Calculated properties

PBEsol gives orthorhombic RhPtZnGa in No. 47 a formation energy of -0.6 eV per atom.
SevenNet-l3i5 (machine-learned potential) predicts that ZrAgIn in P63/mmc has a formation energy of -0.2 eV per atom.
PBEsol predicts that LaRhSn3 in I4mm has a formation energy of -0.7 eV per atom.
PBEsol predicts that BaCuPF in P4/nmm has a formation energy of -1.8 eV per atom.
r2SCAN predicts that Pt2InZn in Pmmm has a formation energy of -0.5 eV per atom.
In experiments on CoZr (Pm-3m), the formation enthalpy is -71.6 kJ/mol (298 K, direct synthesis calorimetry). MS-B86bl gives B2 CoZr in Pm-3m (remark: not the ground state) a formation energy of -0.4 eV per atom.
r2SCAN predicts that orthorhombic BaSrZnSb2 in Cmc21 has a formation energy of -1.0 eV per atom.
r2SCAN gives HgBeZnTe3 in P3m1 a formation energy of -0.3 eV per atom.
SCAN+rVV10 gives rhombohedral ScAl$_{4}$AgSe$_{8}$ in No. 160 a formation energy of -1.0 eV per atom.
SevenNet-l3i5 (machine-learned potential) predicts that monoclinic Pb$_{5}$Se$_{7}$ in No. 12 has a formation energy of -0.3 eV per atom.
RPA@r2SCAN gives orthorhombic W$_{2}$RuNi in No. 25 a formation energy of 0.1 eV per atom.
MS-B86bl gives TaMoAu2 in Cmmm a formation energy of 0.0 eV per atom.